Calculations on LaNiBP (P4/nmm) with r2SCAN meta-GGA yield a cell volume per atom of 17 Å3/atom.

Calculations on Bi3SbS3Te3 (Pm) with PBE+D3(BJ) yield a cell volume per atom of 29 Å3/atom.

Calculations on GeSi3 (R3m) with PET-MAD-S 1.6 (machine-learned potential) yield a cell volume per atom of 21 Å3/atom.

With MACE-MPA-0+D3(BJ) (machine-learned potential), we obtain for monoclinic InSe (C2/m) a cell volume per atom of 26 Å3/atom.

Calculations on ZrTaC2 (P4/mmm) with DFT (PBE) yield a cell volume per atom of 12 Å3/atom.

Calculations on FeNi2 (I4/mmm) with DFT (PBE) yield a cell volume per atom of 11 Å3/atom.

Calculations on K2NiF4-type Ba2PbO4 with r2SCAN+D3(BJ) yield a cell volume per atom of 18 Å3/atom. In experiments on it, the volume is 17.53 Å³/atom (diffraction).

Calculations on NiCdZnSn (P3m1) with SevenNet-l3i5 (machine-learned potential) yield a cell volume per atom of 20 Å3/atom.

Calculations on KSr2AsI2 (P-6m2) with DFT (PBEsol) yield a cell volume per atom of 37 Å3/atom.

Calculations on Sc2GaAlO6 (R3) with MACE-MPA-0+D3(BJ) (machine-learned potential) yield a cell volume per atom of 10 Å3/atom.

Calculations on TiSnSe4 (P2/m) with optB88-vdW yield a cell volume per atom of 25 Å3/atom.

With CHGNet 0.3.0 (machine-learned potential), we obtain for hcp Ni (P63/mmc) a cell volume per atom of 11 Å3/atom. Experiment gives Ni (Fm-3m) a volume of 10.94 Å³/atom (diffraction).

With r2SCAN meta-GGA, we obtain for Cd2SSe (Pmn21) a cell volume per atom of 27 Å3/atom.

Calculations on Si3Ge2Sn (Cm) with r2SCAN meta-GGA yield a cell volume per atom of 23 Å3/atom.

Calculations on BeCd5 (R32) with DFT (PBEsol) yield a cell volume per atom of 19 Å3/atom.

With rigid-ion Morse (force field), we obtain for GeSiO4 (P-42_1m) a cell volume per atom of 9 Å3/atom.

Calculations on LiNiO2 (I4_1/amd) with DFT (PBE) yield a cell volume per atom of 8 Å3/atom.

Calculations on CaNi2Si2 (I4/mmm) with DFT (PBE) yield a cell volume per atom of 15 Å3/atom.

With DFT (PBEsol), we obtain for CuPt-type InGaP2 a cell volume per atom of 23 Å3/atom.

With PBE+D4, we obtain for KO3Br (R3m) a cell volume per atom of 17 Å3/atom. Experiment gives it a volume of 16.95 Å³/atom (diffraction).

With DFT (PBEsol), we obtain for fluorite-type CoSi2 (Fm-3m) a cell volume per atom of 13 Å3/atom. Experiment gives it a volume of 12.87 Å³/atom (diffraction).

With MACE-MPA-0 (machine-learned potential), we obtain for TiTaO4 (I-4m2) a cell volume per atom of 13 Å3/atom.

With DFT (PBE), we obtain for CaAl4O7 (C2/c) a cell volume per atom of 13 Å3/atom. In experiments on CaAl4O7 (C2/c), the volume is 12.42 Å³/atom (295 K, diffraction).

With r2SCAN meta-GGA, we obtain for TaNb3 (Fm-3m) a cell volume per atom of 18 Å3/atom.

Calculations on NiIr3 (Pm-3m) with rSCAN (remark: doubtful) yield a cell volume per atom of 14 Å3/atom.

Calculations on Ta3NbSe16I2 (F222) with DFT (PBEsol) yield a cell volume per atom of 26 Å3/atom.

With r2SCAN meta-GGA, we obtain for MgZnO2 (P4/mmm) a cell volume per atom of 10 Å3/atom.

Calculations on TlInHfZrO6 (Cm) with DFT (PBEsol) yield a cell volume per atom of 20 Å3/atom.

With MACE-MPA-0 (machine-learned potential), we obtain for BiRuO3 (R3c) a cell volume per atom of 13 Å3/atom.

Calculations on Fe2Ni (I4/mmm) with PET-OMat-S (machine-learned potential) yield a cell volume per atom of 11 Å3/atom.

Calculations on rutile-type ZrO2 (P42/mnm) with rigid-ion Morse (force field) yield a cell volume per atom of 13 Å3/atom. When ZrO2 (P21/c) is measured, the volume is 11.88 Å³/atom (diffraction).

With r2SCAN meta-GGA, we obtain for seifertite (SiO2) a cell volume per atom of 8 Å3/atom. In experiments on SiO2 (P3221), the volume is 12.56 Å³/atom (diffraction).